Simulation summary

Formula	Symmetry	System	Method	Atomic volume [Å³ per atom]	measured
YSc4N5	Immm	-	r2SCAN meta-GGA	12.1	-
Sn5Ge3	P-43m	-	PET-OMat-S (machine-learned potential)	31.7	-
KCuBrI	R3m, no. 160	at 1.5 GPa	PET-OMAD-S (machine-learned potential)	27.1	-
SnSi5Ge6	Pmm2, no. 25	uniaxially strained by -0.75% along [010]	GFN1-xTB (tight binding)	23.7	-
Pt6Ge2Si	P-6, no. 174	-	SCAN	14.8	-
Co3NiSi8	C2/m	+0.5% uniaxial strain along [010]	GFN1-xTB (tight binding)	13.9	-
tantalum oxide Ta2O5	C2/m, no. 12	-	GGA-PBE	18.5	Ta2O5 (Pmmm): volume 12.73 Å³/atom (diffraction)
BC2N	Pmm2, no. 25	-	revPBE	6.0	-
ordered In0.75Al0.25N	R3m, no. 160	under biaxial strain of -0.8% in the (0001) plane	GGA-PBE	14.5	-
Zr2Ti2CN3	R-3m, no. 166	under biaxial strain of +0.75% in the (0001) plane	MACE-MPA-0 (machine-learned potential)	11.2	-
ordered Ge0.5Si0.5O2	P-421m, no. 113	under biaxial strain of -1.2% in the (001) plane	GGA-PBEsol	8.5	-
In6AlP7	I-4m2	-	MACE-MPA-0 (machine-learned potential)	25.7	-
calcium lead zirconium oxide CaPbZr2O6	Amm2, no. 38	at 16 GPa	MACE-MPA-0 (machine-learned potential)	13.0	-
InGaTe2	I4/mcm	+2.4% uniaxial strain along [001]	PET-OMAD-S (machine-learned potential)	28.4	-
HfWN2	P-6	-	GGA-PBE	11.7	-
ordered Ta0.5Nb0.5Fe2In	R-3m, no. 166	under biaxial strain of +2.4% in the (0001) plane	GGA-PBE	14.8	-
intermetallic Co5Ni3Al18	Cm, no. 8	-	GGA-PBE	13.9	-
TaC	F-43m	-	r2SCAN meta-GGA	14.0	TaC (Fm-3m): volume 11.04 Å³/atom (diffraction)
osmium silicide OsSi	Pm-3m, no. 221	-	GGA-PBE	12.9	OsSi (P213): volume 13.22 Å³/atom (diffraction)
gallium nitride GaN	-	under biaxial strain of -0.5% in the (0001) plane	PET-MAD-S 1.6+D3(BJ) (machine-learned potential)	11.2	unstrained GaN (P63mc): volume 11.52 Å³/atom (diffraction)
Hf2SSe3	P-3m1	-2% biaxial strain in the (0001) plane	CHGNet 0.3.0+D3(BJ) (machine-learned potential)	22.7	-
ScAlCO	P63mc	-	MACE-MPA-0 (machine-learned potential)	11.7	ScAlCO (R-3m): volume 11.55 Å³/atom (293 K, diffraction)
CoNiSi2	Pmc21	-	GGA-PBE	12.0	-
TiWAlC	P-3m1	-	PET-MAD-S 1.6 (machine-learned potential)	13.6	-
SnSi2Ge3	I-4m2, no. 119	under biaxial strain of +2% in the (001) plane	GFN1-xTB (tight binding)	24.9	-
ordered WS0.5Se1.5	C2/m, no. 12	-	PET-OMat-S+D3(BJ) (machine-learned potential)	19.4	-
intermetallic Ni2GaBi	Pmn21, no. 31	-	GGA-PBE	16.3	-
Sn2Ge5Si	Aem2	-	GGA-PBEsol	25.1	-
ordered Si0.5Ge0.25Sn0.25	P3m1, no. 156	uniaxially strained by -2.25% along [1-100]	GFN1-xTB (tight binding)	24.3	-
GeSi3C3Sn	Cm, no. 8	-	GGA-PBE	14.1	-
ZrTaNbN3	Imm2	+2.4% biaxial strain in the (001) plane	DFT-LDA	11.0	-
CoP2O6	P42/mnm, no. 136	-	GGA-PBEsol	8.1	CoP2O6 (C2/c): volume 11.84 Å³/atom (diffraction)